Ba3Er2O6 in R-3c, No. 167 by HSE06 => volume per atom 17.5 Å³ per atom
Na2Fe2F13 in P-1 by r2SCAN => E_form -2.15 eV per atom
LiCoF4 in P2_1/c, No. 14 by r²SCAN+U => largest atomic magnetic moment 3.09 μB, saturation magnetization 0.00 T, FM stabilisation energy against the most favourable competing order -54 meV per magnetic atom [measured: ordered moment = 3.62 μB (for Co, 2 K, neutron powder diffraction)]
PbThTa2O8 in Cm by the learned potential PET-MAD, at its own relaxed structure and not DFT's => volume after relaxation with a machine learning potential 13.71 Å³ per atom, MLFF-predicted E_form after MLFF relaxation -3.085 eV per atom, ML-potential decomposition energy (negative if stable, all structures relaxed with the same potential) 35 meV per atom
PbF2 in P4/nmm, No. 129 by PBE => volume per atom 16.4 Å³ per atom [measured: PbF2 (Fm-3m): volume = 17.46 Å³/atom (diffraction)]
Li2Fe3F8 in P-1 by r²SCAN+U => computed E_gap 3.14 eV
K2NaSb in F-43m, No. 216, element: Na by PBEsol, harmonic => PBEsol frequency of the lowest zone-center optical mode (imaginary given as negative) 77 cm^-1, highest Γ-point phonon frequency without LO-TO splitting (PBEsol) 133 cm^-1, min ω_ph(q) over cell-doubling q (PBEsol, < 0 if imaginary) 34 cm^-1, most negative phonon frequency (PBEsol, 0 if no imaginary modes) 0 cm^-1, highest phonon frequency calculated with PBEsol 164 cm^-1, PBEsol mean phonon frequency ⟨ω⟩ 96 cm^-1
Ge5As2Te8 in P-3m1, No. 164 by r²SCAN+rVV10 => net spin moment 0.00 μB per atom
TlCu2InSe4 in I-4, No. 82 by r²SCAN+rVV10 => E_form -0.41 eV per atom
RbFeMo2O8 in P-3, No. 147 by r²SCAN+U => largest atomic magnetic moment 4.05 μB, saturation magnetization 0.00 T, FM stabilisation energy against the most favourable competing order -2 meV per magnetic atom [measured: ordered moment = 3.9 μB (for Fe)]
CsMg2AuBi2 in I4/mmm, No. 139 by r²SCAN+rVV10 => E_form -0.39 eV per atom
CoOsTaO6 in P4_2nm, No. 102 by r2SCAN => volumetric mass density 8.82 g/cm³, decomposition energy ΔE_d (compound minus competing phases) 32 meV per atom, cohesive energy E_c 6.11 eV per atom